First-principles data

Within WC, GaAl3N2P2 (P3m1) is found to have a G$_H$ of 52.12 GPa, a VRH-averaged elastic modulus E of 136.2 GPa, an elastic modulus C$_{11}$ of 183.4 GPa, an elastic modulus C$_{12}$ of 75.45 GPa, an elastic modulus C$_{13}$ of 76.62 GPa and an elastic modulus C$_{33}$ of 238.2 GPa.
Mg$_3$Sc$_3$Pt$_2$ (P$\bar{6}$2m) was studied in HSE (remark: without LO-TO splitting), where its top zone-centre optical mode equals 288 cm⁻¹.
fluorite CdF2 (Fm-3m) was studied in GW (G0W0@HSE06), where its calculated smallest valence-to-conduction band gap at the same k-point equals 7.243 eV. Experiment gives it a smallest direct gap of 8.7 eV.
Within r²SCAN, SrSn2TeS2 (C2) (remark: doubtful: the cell and its end members may not have kept one structure) is found to have an alloy formation enthalpy from the Immm parent compounds SrSn$_2$Te$_3$ and SrSn$_2$S$_3$ of 38.83 meV atom⁻¹.